We ran PBE on CrMnO4 in Cmmm and found that its density of states within about 0.2 eV of the Fermi level is 0.310 states/eV per atom, its spin polarisation near the Fermi level is -77.31 % and its largest spin moment on one atom is 2.233 μB.
When hexagonal WMoSe₂Te₂ in P-6m2 (uniaxially strained by +2.25% along [1-100]) is calculated with PBE+rVV10L, the mean electron effective mass is 0.48 m_e.
We ran PBE on tetragonal HfVN₂ in P4/mmm (remark: doubtful) and found that its volume is 10.4 Å³/atom.
When cubic AuGaAl in F-43m is calculated with PBEsol (remark: without LO-TO splitting), the highest zone-center phonon frequency is 233 cm-1.
When tetragonal K₄HF₃ in P4/mmm is calculated with PBE+D3, the hole mass (harmonic mean over directions) is 1.340 m_e, the shear modulus (Hill average) is 14.10 GPa, the Young's modulus (Hill average) is 35.58 GPa, the elastic constant C11 is 43.20 GPa and the elastic constant C12 is 20.64 GPa.
When tetragonal SrLaGaO₄ in I4mm (ε_biax = -1.5% in the (100) plane, all other strains zero) is calculated with PBEsol (remark: without LO-TO splitting), the highest zone-center phonon frequency is 704 cm-1. In experiments on unstrained SrLaGaO4 (alloy, I4/mmm), the highest zone-centre phonon is 663.2 cm⁻¹ (300 K, infrared reflectance fit).
When antifluorite Rb2S in Fm-3m is calculated with MACE-MPA-0 (machine-learned potential) (remark: without LO-TO splitting), the highest zone-center phonon frequency is 131 cm-1.
When orthorhombic CaCo₂B₂ in Fddd is calculated with PBE, the formation energy is -0.36 eV/atom.
When monoclinic MoCrO₆ in Pm is calculated with PBE+D3(BJ), the lattice constant a is 4.291 Å, the lattice constant b is 6.143 Å, the lattice constant c is 4.954 Å, the density is 3.393 g/cm³, the mean distance to the nearest neighbour is 1.667 Å and the β of the conventional cell is 113.9 °.
We ran PBE on γ′-Ni₃Al in Pm-3m (at 12 GPa) and found that its calculated band gap is 0.00 eV. When Ni3Al (Cu3Au type, Pm-3m) at ambient pressure is measured, the band gap is 0 eV (a metal, no gap).
We ran PBE on M'-type YTaO₄ (uniaxially strained by +1.6% along [100]) and found that its longest distance from O to its first shell of neighbours is 2.007 Å and its mean transverse strain is -0.523 %.
When hexagonal CoSe in P6₃/mmc is calculated with vdW-DF-C09 (remark: without LO-TO splitting), the highest zone-center phonon frequency is 232 cm-1.
When hexagonal K₆CTe in P-6m2 is calculated with PBE+D3 (remark: doubtful: it includes the strain energy of another functional's geometry), the formation energy is 0.24 eV/atom.
We ran WC on tetragonal IrNiCuAl in P4mm and found that its density of states within about 0.2 eV of the Fermi level is 0.662 states/eV per atom and its mean Fermi velocity is 3.189 10⁵ m/s.
We ran PBE on trigonal In₃AlGa₂N₆ in P31m (uniaxially strained by +1.5% along [0001]) and found that its calculated smallest direct gap is 0.570 eV.
When rhombohedral LuAl₃O₆ in R3 is calculated with SCAN (remark: doubtful), the hole mass (harmonic mean over directions) is 2.374 m_e.
We ran PBEsol on orthorhombic Na₂Ge₂Se₅ in Cmcm (uniaxially strained by -2.4% along [010]) and found that its longest distance from Se to its first shell of neighbours is 2.394 Å and its mean transverse strain is 0.760 %.
When monoclinic Li₄Cd₂SnGeS₈ in Pm is calculated with MACE-MPA-0 (machine-learned potential), the volume is 22.7 Å³/atom.
When orthorhombic Sn₂S₃Se in Pmc2₁ (uniaxially strained by +1% along [010]) is calculated with HSE06@PBE, the calculated smallest direct gap is 1.561 eV.
When hexagonal La₂O₃ in P-3m1 is calculated with LDA+U, the calculated smallest direct gap is 3.803 eV. Experimentally, La2O3 (C-form, Ia-3) has an optical gap of 5.6 eV (film, onset of strong absorption, UV absorption edge).
We ran LDA on trigonal AgLiCu₂Te₂ in P-3m1 (at the lattice parameters of NaLiCu₂Te₂) and found that its density of states within about 0.2 eV of the Fermi level is 0.136 states/eV per atom.
We ran rigid-ion Morse (force field) on rutile SnO2 in P42/mnm (remark: without LO-TO splitting) and found that its highest zone-center phonon frequency is 857 cm-1. Measurements on it find a highest zone-centre phonon of 776 cm⁻¹ (rutile, single crystal, B2g, Raman).
We ran PET-OMat-S (machine-learned potential) on trigonal TiSiC₂ in P3m1 and found that its formation energy is -0.16 eV/atom.
We ran PBE on rhombohedral Li₂TaNbO₆ in R-3 (at 9 GPa) and found that its calculated band gap is 2.96 eV.